First-principles data

ZnSnAs2 [Amm2, #38]
functional: PET-OMAD-S (machine-learned potential)
V/N: 25 Å³/atom
measured: ZnSnAs2 (I-42d): volume 25.04 Å³/atom (diffraction)

BAl3PSb3 [R3m, #160]
functional: DFT-r2SCAN
V/N: 25 Å³/atom

ScBN2 [P3m1, #156]
functional: WC
V/N: 10 Å³/atom

WSe2 [P-6m2, #187], ε_biax = +3% in the (0001) plane
functional: GFN1-xTB (tight binding)
remark: doubtful: it relaxed to a cell whose proportions differ from the given one's by over 8%
V/N: 20 Å³/atom
measured: unstrained WSe2 (P63/mmc): volume 20.26 Å³/atom (diffraction)

VCr7 [I4/mmm, #139], P = 2 GPa
functional: r²SCAN+rVV10
V/N: 11 Å³/atom

ordered Sc0.75In0.25N [C2/c, #15], ε_biax = +1.5% in the (001) plane
functional: MACE-MPA-0 (machine-learned potential)
V/N: 12 Å³/atom

Ru6Cd5P [Immm, #71]
functional: PET-OMat-S (machine-learned potential)
V/N: 17 Å³/atom

Mn2CoAl3 [P4/mmm, #123], ε_biax = +1.5% in the (001) plane
functional: DFT-PBEsol
V/N: 12 Å³/atom

YOI [P4/nmm, #129]
functional: rev-vdW-DF2
V/N: 24 Å³/atom

C14H24Sn2 [C2/m, #12]
functional: HSE06+D3
V/N: 11 Å³/atom

Zr8Au4Zn3Hg [Immm]
functional: DFT-r2SCAN
V/N: 19 Å³/atom

MoN [F-43m, #216]
functional: DFT-PBEsol
V/N: 12 Å³/atom
measured: MoN (P63mc): volume 10.01 Å³/atom (diffraction)

Mn2Pd3 [I4/mmm, #139], ↑↑ spin arrangement
functional: DFT-r2SCAN
V/N: 15 Å³/atom

K2O8IBr [I-4m2, #119]
functional: DFT (LDA)
V/N: 16 Å³/atom

MoCo3Si5 [P3m1]
functional: r²SCAN+rVV10
V/N: 13 Å³/atom

Ru4CuAl5 [P4/mmm, #123], -1.5% [100] uniaxial strain
functional: DFT-r2SCAN
V/N: 13 Å³/atom